Simulation summary

Task: estimate the r2SCAN-L result for PtGaSi in P4/nmm, no. 129.
Answer: density of states within about 0.4 eV of the Fermi level 0.330 states/eV per atom

Q: What does r2SCAN+D4 give for montroydite (mercury oxide)?
A: The calculated band gap is 1.37 eV.
In the lab, it shows a band gap of 2.15 eV (300 K).

Task: estimate the r2SCAN+D3(BJ)-ATM result for Cu3Ag3Sn2 in Pmm2, no. 25 (1 + 1 superlattice) (remark: doubtful: it includes the strain energy of another functional's geometry).
Answer: formation energy 0.10 eV/atom

Q: What does MACE-MPA-0 (machine-learned potential) give for Sc4Ag2MgCu in C2/m, no. 12 (2 + 2 superlattice)?
A: The volume is 20.2 Å³/atom.

Task: estimate the MACE-MPA-0 (machine-learned potential) result for MgAlY6C2 in P4/mmm, no. 123 (2 + 2 superlattice).
Answer: formation energy -0.35 eV/atom

Q: What does hybrid DFT (HSE06) give for Ca4Zn2Al in R-3m, no. 166?
A: The density of states within about 0.4 eV of the Fermi level is 0.564 states/eV per atom.

Task: estimate the SevenNet-l3i5 (machine-learned potential) result for LaSO in Cmce, no. 64.
Answer: formation energy -2.66 eV/atom

Q: What does PET-OMAD-S (machine-learned potential) give for Mg2Cd4AlGa in C2/m, no. 12 (2 + 2 superlattice)?
A: The volume is 20.1 Å³/atom.

Task: estimate the DFT (r2SCAN) result for Zr4MnFeZn2 in Pmma (2 + 2 superlattice).
Answer: mean distance from Mn to its 8 nearest neighbours 2.755 Å

Q: What does DFT (LDA) give for ZrV2Mn in P4/mmm?
A: The density of states within about 0.4 eV of the Fermi level is 1.103 states/eV per atom.

Q: What does LDA (VWN) give for Ta2V in P4/mmm, no. 123?
A: The density of states within about 0.4 eV of the Fermi level is 1.512 states/eV per atom.

Task: estimate the DFT (r2SCAN) result for Ir2GaGe in P21/c, no. 14 (2 + 2 superlattice).
Answer: volume 15.0 Å³/atom

Task: estimate the hybrid DFT (HSE06) result for wolframite-type zinc molybdenum oxide.
Answer: calculated band gap 3.53 eV
As measured, it has a band gap of 3.17 eV (powder, diffuse reflectance).

Q: What does PBEsol+D3 give for RbAuC2 in P4/mmm, no. 123?
A: The formation energy is 0.42 eV/atom.

Q: What does DFT (r2SCAN) give for MoCr5 in Cmmm, no. 65?
A: The density of states within about 0.4 eV of the Fermi level is 0.691 states/eV per atom.

Q: What does N12 give for SrAuSn2 in Cmcm, no. 63?
A: The calculated band gap is 0.00 eV.

Q: What does DFT-PBEsol give for BaLaCuS3 in P21/m, no. 11?
A: The volume is 25.3 Å³/atom.

Task: estimate the PBEsol+U result for AmI3 in P63/m (remark: doubtful: the gap is so narrow that the bands may be crossed or inverted).
Answer: calculated band gap 0.10 eV

Task: estimate the hybrid DFT (HSE06) result for USTe in P4/nmm, no. 129.
Answer: calculated band gap 0.00 eV

Q: What does hybrid DFT (HSE06) give for Rb2Zn2AsP in P-3m1, no. 164 (2 + 2 superlattice)?
A: The volume is 27.8 Å³/atom.

Task: estimate the DFT-PBEsol result for rock-salt InSb in Fm-3m.
Answer: bulk modulus 57 GPa
When InSb (zincblende, F-43m) is measured, the bulk modulus is 46 GPa.

Q: What does hybrid DFT (HSE06) give for zircon-type titanium orthosilicate (remark: doubtful)?
A: The electron effective mass is 4.43 m_e.

Q: What does DFT-PBEsol give for TaFe2Pt in P4/mmm, no. 123?
A: The density of states within about 0.4 eV of the Fermi level is 0.890 states/eV per atom, the spin polarisation near the Fermi level is -49.42 %, the largest spin moment on one atom is 1.594 μB, the magnetocrystalline anisotropy (positive for an easy axis) is 0.650 meV/atom, the magnetocrystalline anisotropy per volume (positive for an easy axis) is 7.864 MJ/m³ and the orbital moment of the most magnetic element is 0.045 μB.

Q: What does DFT-PBEsol give for inverse Heusler Fe2NiAl?
A: The density of states within about 0.4 eV of the Fermi level is 0.702 states/eV per atom, the spin polarisation near the Fermi level is -27.13 %, the largest spin moment on one atom is 2.542 μB, the magnetocrystalline anisotropy (positive for an easy axis) is 0.000 meV/atom, the magnetocrystalline anisotropy per volume (positive for an easy axis) is 0.000 MJ/m³ and the orbital moment of the most magnetic element is 0.041 μB.

Task: estimate the optB88-vdW result for Y2SnGe in Amm2, no. 38 (1 + 1 superlattice).
Answer: calculated band gap 0.00 eV

Task: estimate the SevenNet-0 (machine-learned potential) result for Hf2Ti3Rh in R-3m, no. 166.
Answer: volume 18.1 Å³/atom

Q: What does DFT-PBEsol give for Mn10FeCo in Cmmm (1 + 1 superlattice) (remark: doubtful)?
A: The bulk modulus is 206 GPa.

Task: estimate the PET-MAD-S 1.6 (machine-learned potential) result for Ti2Si in P4/nmm, no. 129.
Answer: formation energy -0.67 eV/atom

Task: estimate the MACE-MPA-0 (machine-learned potential) result for Sc2CoNiZn2 in Pmma, no. 51 (2 + 2 superlattice).
Answer: volume 15.0 Å³/atom

Q: What does optB86b-vdW give for rhombohedral caesium germanium iodide (remark: doubtful: the k-mesh, or the interpolation on it, may be too coarse)?
A: The calculated band gap is 0.78 eV.
Experimentally, it has a band gap of 1.74 eV (300 K, band-edge photoluminescence peak).

Task: estimate the DFT (r2SCAN) result for GeHfO3 in R3m.
Answer: electron effective mass 0.64 m_e

Q: What does DFT (r2SCAN) give for Ag2AsPSe2 in Pmn21, no. 31 (2 + 2 superlattice)?
A: The formation energy is -0.08 eV/atom.